Calculated properties

| compound | space group | experimental value | theory | remark | total magnetic moment per atom [μB per atom] |
|---|---|---|---|---|---|
| (BrOF$_{2}$)(PF$_{6}$) | No. 33 | - | r²SCAN+rVV10 | - | 0.00 |
| Dy$_{4}$Mg$_{3}$Co$_{2}$ | No. 10 | - | DFT-r2SCAN | 4f moments left out | 0.00 |
| Ba$_{2}$CoGe$_{2}$O$_{7}$ | No. 113 | saturation moment per atom 0.2583 μB (in a saturating field, along c, 0.5 K, pulsed-field magnetization) | r²SCAN+U | - | 0.00 |
| ThCr2Si2-type ScCo$_{2}$Si$_{2}$ | - | - | DFT-r2SCAN | - | 0.00 |
| ZrAsTe | No. 71 | - | r²SCAN+rVV10 | - | 0.00 |
| Ba$_{3}$Cr$_{2}$O$_{8}$ | No. 5 | - | r²SCAN+U | - | 0.15 |
| K$_{3}$Ca$_{2}$SbO$_{6}$ | No. 12 | - | DFT-r2SCAN | - | 0.00 |
| Cu$_{2}$BeSnTe$_{4}$ | No. 82 | - | DFT-r2SCAN | - | 0.00 |
| full-Heusler Fe$_{2}$VGa | - | - | DFT-r2SCAN | - | 0.00 |
| Li$_{2}$Mo$_{3}$S$_{4}$ | No. 1 | - | r²SCAN+rVV10 | - | 0.00 |
| CaIrSi$_{2}$ | No. 63 | - | DFT-r2SCAN | - | 0.00 |
| LaCuOS | P4/nmm | - | DFT-r2SCAN | - | 0.00 |
| Hf4Os5Al | P4/mmm | - | DFT-r2SCAN | - | 0.00 |
| Pb3AsI3 | P21/m | - | r²SCAN+rVV10 | - | 0.00 |
| Mn7GaN2 | P4/mmm | Mn3.5Ga0.5N (alloy, perovskite, Pm-3m): saturation moment per atom 0.143 μB (0 K) | DFT-r2SCAN | the magnetic order is undecided | 0.99 |
| HfMoN$_{2}$ | No. 62 | - | DFT-HSE06 | - | 0.00 |
| Ge2Te3 | P-31m | - | DFT-r2SCAN | - | 0.00 |
| V$_{3}$CP | No. 63 | - | DFT-PBEsol | - | 0.00 |
| YPtSb | No. 216 | - | DFT-PBEsol | - | 0.00 |
| Ag$_{6}$MnF$_{12}$ | No. 148 | - | DFT-r2SCAN | - | 0.05 |
| ordered BeTe$_{0.75}$Se$_{0.25}$ | No. 115 | - | DFT-r2SCAN | - | 0.00 |
| Sb$_{3}$AsTe$_{3}$ | No. 166 | - | r²SCAN+rVV10 | - | 0.00 |
| BaPt$_{2}$In$_{4}$ | No. 62 | - | DFT-r2SCAN | - | 0.00 |
| Gd$_{5}$Pb$_{3}$ | No. 193 | - | DFT-r2SCAN | - | 4.76 |
| ScNiSi$_{3}$ | No. 65 | - | DFT-r2SCAN | - | 0.00 |
| La3Ni4As4 | Immm | - | r²SCAN+rVV10 | - | 0.00 |
| CaCuF$_{4}$ | No. 140 | - | r²SCAN+U | - | 0.00 |
| LiMgAlH$_{6}$ | No. 150 | - | DFT-r2SCAN | - | 0.00 |
| YUS$_{2}$ | No. 166 | - | DFT-r2SCAN | - | 0.73 |
| Tb$_{4}$CdS$_{2}$ | No. 63 | - | DFT-r2SCAN | 4f moments left out; the magnetic order is undecided | 0.09 |
| ordered Rb$_{0.5}$Li$_{0.5}$FeSi$_{2}$O$_{6}$ | No. 5 | - | r²SCAN+U | - | 0.00 |
| CuGa$_{3}$P$_{2}$Se$_{2}$ | No. 115 | - | r²SCAN+rVV10 | - | 0.00 |